| formula | space group | system | method | remark | result | measured |
|---|---|---|---|---|---|---|
| Ta3B2 | P4/mbm | (100) surface, 12.4 Å film | PBE | - | mean NN distance 2.188 Å; film thickness measured between the outermost atomic centers 11.18 Å; minimum interatomic distance 1.787 Å | - |
| CuZnS<sub>4</sub> | P2<sub>1</sub>/c | (001) surface, 5.9 Å slab | PBE | - | surface energy 0.14 J m-2 | - |
| Ge4Te3S | R3m | - | MACE-MPA-0 (machine-learned potential) | - | volume 26.7 A^3/atom | - |
| Ti<sub>3</sub>CN<sub>2</sub> | C2/m | - | r2SCAN | - | volume 9.7 A^3/atom | - |
| TiNbN<sub>2</sub> | P-6m2 | (11-20) surface, 7.3 Å slab | PBE | - | net magnetization 0.06 Bohr magnetons per atom | - |
| zinc-blende AlSb | - | - | r2SCAN | - | length of lattice vector a 6.183 Å; D<sub>calc</sub> 4.179 g/cc; mean NN distance 2.677 Å; minimum interatomic distance 2.677 Å | a = 6.14 Å (zincblende, 298 K), density = 4.26 g/cm³ (300 K) |
| Ge<sub>7</sub>C | P-43m | - | GFN1-xTB (tight binding) | - | volume 21.3 A^3/atom | - |
| Ga<sub>2</sub>SeTe | - | isolated sheet | r2SCAN | doubtful | conduction band minimum below the vacuum level 4.03 eV | - |
| FeNiSi<sub>2</sub> | Pmn2<sub>1</sub> | - | MACE-MPA-0 (machine-learned potential) | - | bulk modulus B 172 GPa | - |
| diamond-cubic Ge | - | neutral H at an interstitial site, 32 atoms/cell | PBEsol | - | density of states within about 0.4 eV of the Fermi energy 0.131 states/eV per atom | - |
| PtZnAl4 | I422 | (100) surface, 6.1 Å film | LDA | - | mean NN distance 2.506 Å; film thickness measured between the outermost atomic centers 4.832 Å; minimum interatomic distance 2.493 Å | - |
| bcc W | - | (110) surface, 4.5 Å slab | PBE | - | density of states within about 0.2 eV of the Fermi energy 0.946 states/eV per atom | - |
| Si<sub>2</sub>GeSn | R3m | neutral Si self-interstitial, 28 atoms/cell | PBE | - | maximum host-atom displacement 0.806 Å | - |
| Au<sub>2</sub>O<sub>3</sub> | Fdd2 | (010) surface, 6.5 Å slab | PW91 | - | conduction band minimum below the vacuum level 6.45 eV | - |
| AuSn<sub>2</sub> | I4/mmm | (001) surface, 6.5 Å slab | PBEsol | - | vacuum work function 4.45 eV | - |
| KNaLi2Te2 | Pmma | (110) surface, 9.3 Å film | PBE | - | theoretical direct band gap 2.054 eV | - |
| Mg3Sn | P63/mmc | (0001) surface, 7.7 Å film | LDA | - | density of states within about 0.2 eV of the Fermi energy 0.587 states/eV per atom | - |
| IrO<sub>2</sub> | - | neutral Ir monovacancy in a sheet, 36 atoms/cell | PBEsol | - | theoretical ε(lowest unoccupied) − ε(highest occupied) 0.000 eV | - |
| Chevrel-phase Mo<sub>6</sub>SnS<sub>8</sub> | - | S-site Cl (3-fold site), 1/16 substitution | PBEsol | doubtful | density of states within about 0.4 eV of the Fermi energy 0.412 states/eV per atom | - |
| Ti<sub>2</sub>NbCN<sub>2</sub> | Immm | (001) surface, 4.6 Å slab | PBEsol | - | vacuum work function 3.12 eV | - |
| HgZnTe<sub>2</sub> | P3m1 | Te-site Cl (next to 1 Hg and 3 Zn), 1/18 substitution | LDA | doubtful | substitution energy E<sub>sub</sub> 0.30 eV | - |
| Ni<sub>2</sub>In<sub>3</sub> | P-3m1 | (0001) surface, 21.1 Å slab | PBEsol | - | density of states within about 0.2 eV of the Fermi energy 0.330 states/eV per atom | - |
| Cd<sub>4</sub>TeSe<sub>2</sub>S | P-42m | - | r2SCAN | - | hole effective mass m<sub>h</sub>* harmonically averaged over directions 0.235 mₑ | - |
| YB<sub>6</sub> | Pm-3m | neutral Y monovacancy, in the yttrium-rich limit, using a cell of 28 atoms | LDA | doubtful: it includes the strain energy of another functional's geometry | ΔE<sub>f</sub> 3.47 eV | - |
| Cd4S2TeSe | I-42m | - | LDA | - | v<sub>t</sub> (polycrystal) 1.677 km/s; θ<sub>D</sub>^el 187.9 K | - |
| BaAl<sub>2</sub>Te<sub>4</sub> | I422 | (100) surface, 8.5 Å slab | PBEsol | - | conduction band minimum below the vacuum level 3.45 eV | - |
| vacancy-ordered double perovskite Cs<sub>2</sub>PtBr<sub>6</sub> | - | - | r2SCAN | - | theoretical E<sub>gap</sub> 1.58 eV | optical gap = 1.88 eV (powder) |
| CaSnTa2O7 | Imma | - | SevenNet-0 (machine-learned potential) | - | bulk modulus B 146 GPa | - |
| PtNi<sub>7</sub> | C2/m | - | r2SCAN | - | density of states within about 0.4 eV of the Fermi energy 1.081 states/eV per atom; spin polarization near the Fermi level -71.59 %; largest single-site spin moment (m<sub>max</sub>) 0.853 Bohr magnetons | - |
| cubic Lu<sub>2</sub>O<sub>3</sub> | - | neutral Lu monovacancy (site 2 of 2), 40 atoms/cell | HSE06 | - | theoretical maximum bandgap in the neighbourhood of the Fermi energy 4.823 eV; theoretical ε(lowest unoccupied) − ε(highest occupied) 0.118 eV; total spin magnetic moment of the cell 3 Bohr magnetons; largest single-site spin moment (m<sub>max</sub>) 0.358 Bohr magnetons | undoped Lu2O3 (cubic, Ia-3): band gap = 5.8 eV |
| CaAl2Si2-type BaCd<sub>2</sub>As<sub>2</sub> | P-3m1 | - | HSE06@PBE | - | theoretical E<sub>gap</sub> 0.81 eV | band gap = 0.73 eV (powder, photoluminescence) |
| ZrTiGe<sub>2</sub>Si<sub>2</sub> | C2 | (100) surface, 10.9 Å slab | PBEsol | - | density of states within about 0.2 eV of the Fermi energy 0.494 states/eV per atom | - |